Simulation summary

Compound	Symmetry	System	Theory	Remark	Result	experimental value
corundum V2O3	R-3c	-2% biaxial strain in the (10-10) plane	HSE06 hybrid DFT	doubtful	volume per atom 9.9 Å³/atom	unstrained V2O3 (R-3c): volume = 9.88 Å³/atom (diffraction)
CaLaRh2	Fm-3m	-	HSE12s+SOC	-	calculated energy gap 0.00 eV	-